Computed values

wurtz-stannite AgCd2GaSe4 | SG4 | electron effective mass: 0.06 mₑ
Li2MoOF5 [Cm] | PET-OMat-S (machine-learned potential) | atomic volume: 11.2 A^3/atom
trigonal Ga2STe [P-3m1, #164], shear strain of +6.75% between the [1-100] and [0001] directions | r2SCAN+D3(BJ) (remark: without LO-TO splitting) | ω_max(Γ): 314 cm^-1
monoclinic LaO6Sr2Ta [C2/m, #12] | PBEsol | incompressibility: 133 GPa
monoclinic Cu2SiS3 [Cc], +1.5% biaxial strain in the (001) plane | SCAN+rVV10 | calculated band gap: 1.53 eV; vs lab value: unstrained Cu2SiS3 (Cc): band gap 2.56 eV (powder)
Rb2LiInF6 [Fm-3m] | HSE06+BSE | electron–hole binding energy of the lowest direct excitonic state: 2.077 eV | lowest optically allowed excitonic transition energy: 6.159 eV | refractive index at 589 nm including excitonic effects: 1.562
trigonal F6LiPdRb [P312, #149] | WC | calculated band gap: 2.30 eV
tetragonal Ge13Si [I-4m2, #119] | PET-OMat-S (machine-learned potential) | C44: 54.18 GPa | Poisson's ratio (Hill): 0.198 | empirical Vickers hardness estimate: 6.576 GPa | longitudinal acoustic velocity (polycrystalline average): 4.870 km/s | speed of sound (shear waves, polycrystal): 2.989 km/s | θ_D from elastic constants: 342.1 K
monoclinic Co3CsK2Se6 [C2/m, #12] | PBEsol+U | calculated band gap: 0.75 eV
La2NiSn3 [Pmm2], on the lattice of La2NiGe3 | PBEsol | calculated band gap: 0.00 eV
Ta5Ru [C2/m] | PET-OMat-S (machine-learned potential) | Hill shear modulus: 70.66 GPa | Hill-averaged Young's modulus: 190.8 GPa | Poisson's ratio (Hill): 0.350 | longitudinal acoustic velocity (polycrystalline average): 4.380 km/s | speed of sound (shear waves, polycrystal): 2.103 km/s | θ_D from elastic constants: 271.5 K
tetragonal Ba2Cl2FH [P-4m2, #115] | r2SCAN+rVV10 | atomic volume: 22.8 A^3/atom
IrRhPt10 [C2/m] | r2SCAN | cell length a: 7.826 Å | b-axis length: 7.826 Å | cell parameter along the c axis: 6.220 Å | D_calc: 20.63 g/cm³ | average nearest-neighbour interatomic distance: 2.754 Å | angle β between the conventional lattice vectors a and c: 108.3 °
tetragonal BaGaRh [P4/nmm, #129], same cell size and shape as SrRhGa | PBEsol | min. optical phonon freq. at Γ (imag. as negative): 62.89 cm^-1
orthorhombic RhZr [Cmcm, #63] | r2SCAN | atomic volume: 18.0 A^3/atom; vs lab value: RhZr (Pm-3m): volume 17.89 Å³/atom (diffraction)
CdBr3 [C2] | GAM | ΔH_f: -0.76 eV/atom